Calculated properties

| Compound | Space group | Case | Method | Result | measured |
|---|---|---|---|---|---|
| manganese disulfide | P3̄m1 | - | rev-vdW-DF2 | volume 17.0 Å³/atom | MnS2 (Pa-3): volume = 18.76 Å³/atom (diffraction) |
| Co2PtCu3 | Amm2 | - | EAM (force field) | Hill shear modulus 54.37 GPa; polycrystalline Young's modulus (Hill) 146.7 GPa; highest Gamma-point phonon wavenumber of the calculated cell 292.3 1/cm; polycrystalline Poisson's ratio ν (Hill average) 0.349; longitudinal sound speed in the polycrystalline material 4.437 km s⁻¹; speed of sound (shear waves, polycrystal) 2.136 km s⁻¹ | - |
| Sn₄S₂Se₅Te | P3m1 | - | SCAN | calculated bandgap energy 0.00 eV | - |
| HfInN₂ | P4/nmm | 4 + 4 superlattice | r2SCAN | volumetric mass density 10.86 g/cm³; ⟨dNN⟩ 2.256 Å; lattice parameter a 3.233 Å; lattice parameter c 18.80 Å; mean nearest-neighbour (NN) distance of hafnium for a coordination number of 6 2.281 Å; mean nearest-neighbour (NN) distance of indium for a coordination number of 6 2.337 Å | - |